First-principles data

Compound	Space group	System	Functional	Remark	Result	expt.
ZnMg$_{3}$	No. 194	-	LDA	-	atomic volume 18.4 Å^3/atom	-
TaNbCN	No. 186	-	PET-OMat-S (machine-learned potential)	-	bulk modulus B 290 GPa	-
cubic perovskite lanthanum titanium trioxide	-	(001) in-plane biaxial strain of -2.4%	WC	-	atomic volume 11.7 Å^3/atom	unstrained LaTiO3 (Pm-3m): volume = 12.05 Å³/atom (diffraction)
cuprous telluride	No. 225	-	PBE	-	E$_{form}$ 0.10 eV atom⁻¹	Cu2Te (hexagonal, P6/mmm): formation enthalpy = -41.8 kJ/mol (298 K)
CuSn$_{4}$AuBi$_{4}$	No. 5	(001) in-plane biaxial strain of +1.6%	PBE	-	N(E) within ~0.2 eV of E$_{F}$ 0.543 states/eV per atom; E(ε) − E(0) 3.557 meV atom⁻¹; avg. in-plane stress (+ = tension) 1.082 GPa	-
Al$_{4}$PAs$_{3}$	No. 8	-	LDA	doubtful	average electron effective mass 0.33 m_0	-
nickel(II) iodide	-	2D slab	PBEsol	-	largest local magnetic moment (spin contribution) 1.255 Bohr magnetons	-
tungsten sulfoselenide	-	2D slab	PBEsol	doubtful	ionization potential (IP) 5.11 eV	-
MnCo3Ni	R3m	at 6 GPa	r2SCAN	-	N(E) within ~0.2 eV of E$_{F}$ 0.933 states/eV per atom; spin polarization around the Fermi energy -39.66 %; largest local magnetic moment (spin contribution) 2.588 Bohr magnetons	-
ZrVP$_{2}$Cl$_{2}$	-	2D slab	revPBE	doubtful: it includes the strain energy of another functional's geometry	E$_{form}$ -0.74 eV atom⁻¹	-
CdHgS$_{2}$	No. 123	-	PBEsol	-	atomic volume 20.1 Å^3/atom	-
Cs$_{2}$Sn$_{2}$Cl$_{3}$Br$_{3}$	No. 115	+3.6% uniaxial deformation along [100], cell otherwise fixed	MACE-MPA-0+D3(BJ) (machine-learned potential)	-	E(ε) − E(0) 6.733 meV atom⁻¹; σ$_{uniaxial}$ (tensile > 0) 1.532 GPa	-
GaAlAsSb	No. 160	(10$\bar{1}$0) in-plane biaxial strain of +2%	PET-MAD-S 1.6 (machine-learned potential)	without LO-TO splitting	highest optical phonon frequency at Γ 319 cm⁻¹	-
rocksalt table salt	No. 225	+3% uniaxial deformation along [111], cell otherwise fixed	PBE+D3	without LO-TO splitting	highest optical phonon frequency at Γ 139 cm⁻¹	NaCl (Fm-3m): highest zone-centre phonon = 164 cm⁻¹ (film, far-infrared transmission)
ZrSn$_{3}$S$_{8}$	-	2D slab, +1.5% in-plane uniaxial strain perpendicular to the shortest lattice vector	LDA	-	electron affinity (EA) 6.24 eV	-
Hf$_{4}$CN$_{3}$	No. 221	-	PBE	-	N(E) within ~0.2 eV of E$_{F}$ 0.262 states/eV per atom; modulus of rigidity (Hill average) 174.4 GPa; E$_{VRH}$ 429.0 GPa; second-order elastic constant C$_{11}$ 570.4 GPa; second-order elastic constant C$_{12}$ 112.2 GPa; second-order elastic constant C$_{44}$ 145.1 GPa	-
γ′-TiNi$_{3}$	-	-	EAM (force field)	-	modulus of rigidity (Hill average) 60.02 GPa; E$_{VRH}$ 157.7 GPa; second-order elastic constant C$_{11}$ 183.8 GPa; second-order elastic constant C$_{12}$ 119.5 GPa; second-order elastic constant C$_{44}$ 90.97 GPa; polycrystalline Poisson's ratio ν (Hill average) 0.314	-
Na$_{2}$TaNbO$_{6}$	No. 146	-	PBE	-	average electron effective mass 0.72 m_0	-
InScO3	R3m	-	PBEsol	-	calculated band-gap energy 2.22 eV	-
In2VPO8	Amm2	+3.6% biaxial strain in the (001) plane, other dimensions held	r2SCAN	doubtful	m$_{h}$* (harmonic average over directions) 1.784 m_0	-
InGaSb$_{2}$	No. 166	-	LAK	-	N(E) within ~0.2 eV of E$_{F}$ 0.530 states/eV per atom; avg. Fermi velocity v$_{F}$ 9.227 10⁵ m/s	-
InAlPAs	No. 25	at 1 GPa	PBE	-	softest optical mode frequency at q = 0 (negative if unstable) 78.18 cm⁻¹	-
MoSn$_{2}$S$_{6}$	No. 12	-2% uniaxial deformation along [100]	rev-vdW-DF2	-	N(E) within ~0.2 eV of E$_{F}$ 0.457 states/eV per atom; spin polarization around the Fermi energy 44.34 %; largest local magnetic moment (spin contribution) 0.566 Bohr magnetons; E(ε) − E(0) 3.503 meV atom⁻¹; σ$_{uniaxial}$ (tensile > 0) -2.487 GPa	-
Ti$_{4}$S$_{3}$Se$_{3}$Te$_{2}$	No. 6	-	LAK	-	calculated band-gap energy 0.00 eV	-
GeSn$_{3}$O$_{8}$	No. 65	-	MACE-MPA-0 (machine-learned potential)	-	E$_{form}$ -1.79 eV atom⁻¹	-
ZrWSe3Te	P3m1	-	PBE+D3(BJ)	-	E$_{form}$ -0.68 eV atom⁻¹	-
PtNi$_{3}$Si$_{4}$	No. 146	-	SevenNet-0 (machine-learned potential)	-	E$_{form}$ -0.43 eV atom⁻¹	-
PdNi$_{3}$Si$_{4}$	No. 6	-	GFN1-xTB (tight binding)	doubtful: it relaxed to a cell whose proportions differ from the given one's by over 8%	softest optical mode frequency at q = 0 (negative if unstable) 72.35 cm⁻¹	-
Ge$_{2}$N$_{2}$O	No. 36	-	HSE06	-	calculated minimum direct energy gap 4.131 eV	-
ZrSi$_{4}$N$_{5}$	No. 166	-	MACE-MPA-0 (machine-learned potential)	without LO-TO splitting	highest optical phonon frequency at Γ 666 cm⁻¹	-
A15 Ti$_{3}$Sb	-	-	r2SCAN	-	atomic volume 17.6 Å^3/atom	volume = 17.76 Å³/atom (diffraction)
Mo$_{2}$RuN$_{3}$	No. 187	-	PET-OMat-S (machine-learned potential)	-	E$_{form}$ -0.06 eV atom⁻¹	-